{"formula": "orthorhombic Mg6Zn2SeS5Te2", "sg": "Fmm2", "xc": "DFT (r2SCAN)", "volume [Å³/atom]": 25}
{"formula": "rhombohedral yttrium bromide (YBr3)", "sg": "R-3", "xc": "PET-MAD-S 1.6+D3(BJ) (machine-learned potential)", "volume [Å³/atom]": 35}
{"formula": "monoclinic calcium niobium oxide (CaNb2O6)", "sg": "C2/m", "xc": "DFT (r2SCAN)", "remark": "doubtful: the cells may differ in a second way, such as a distortion that only some of them made, so their differences needn't come from the stated change", "volume [Å³/atom]": 14, "experimental value": "CaNb2O6 (Pbcn): volume 12.41 Å³/atom (diffraction)"}
{"formula": "orthorhombic rubidium sodium gold oxide (RbNa2AuO2)", "sg": "Pnnm", "xc": "DFT (PBEsol)", "volume [Å³/atom]": 19, "experimental value": "volume 18.90 Å³/atom (diffraction)"}